crystal & space group & case & measured & theory & result \\
\hline
Al4Ni3 & C2/m & shear strain of +0.75% between the [001] and [010] directions & - & EAM (force field) & energy difference ΔE with respect to the unstrained lattice 0.118 meV per atom; shearing stress 0.363 GPa \\
Ni3Pd3GeSi2 & P-6 & - & - & SevenNet-l3i5 (machine-learned potential) & formation energy per atom -0.59 eV per atom \\
cubic perovskite CaSnO3 & Pm-3m & - & CaSnO3 (orthorhombic, Pnma): longitudinal speed of sound = 6.97 km/s (polycrystal); CaSnO3 (perovskite structure, Pnma): transverse speed of sound = 3.87 km/s (polycrystal) & PET-OMAD-S (machine-learned potential) & longitudinal wave velocity of the polycrystalline aggregate 7.146 km/s; S-wave velocity of the polycrystalline material 4.000 km/s; elastic-constant Debye temperature T_D 564.0 K \\
AlInBN3 & P3m1 & - & - & DFT-PBEsol & calculated smallest valence-to-conduction band gap at the same k-point 0.283 eV \\
SnHfO4 & Pm & - & - & PBE0@PBE & calculated bandgap energy 4.40 eV \\
BaSiO3 & Amm2 & - & - & PBE0@PBE & calculated smallest valence-to-conduction band gap at the same k-point 6.011 eV \\
TiNb4Ru5 & P4/mmm & - & - & rSCAN & average DOS within approximately ±0.2 eV of the Fermi level 0.998 states/eV per atom \\
In & Im-3m & - & In (I4/mmm): volume = 26.14 Å³/atom (diffraction) & DFT-PBE & volume per atom 27.9 Å³/atom \\